Experiment gives MoSSe (P3m1) a highest zone-centre phonon of 442 cm⁻¹ (film, 1 layer, 10 K, Raman). Calculations on MoSSe (P6_3mc, no. 186) (biaxially strained by +2.4% in the (0001) plane, cell otherwise fixed) with MACE-MPA-0+D3(BJ) (machine-learned potential) (remark: without LO-TO splitting) yield a maximum zone-center phonon frequency (no LO-TO splitting) of 413 cm^-1.
In experiments on BP (F-43m), the density is 2.9 g/cm³ (sphalerite, low-temperature form) and a = 4.538 Å (zinc blende, single crystal, 100 K, single-crystal XRD). With PBEsol, we obtain for zinc blende BP a mass density of 3.004 g cm⁻³, an average nearest-neighbor distance ⟨d_NN⟩ of 1.958 Å, a cell parameter a of 4.521 Å and an average B-site bond length (4 nearest neighbors) of 1.958 Å.
Calculations on Pb3SeTe2 (P-3m1, no. 164) (at 3 gigapascals) with PBE yield a volume per atom of 31.4 A^3/atom.
With PBE+D3(BJ), we obtain for BiSbSeTe2 (Cm, no. 8) (+3% (001) biaxial strain) a calculated bandgap of 0.16 eV.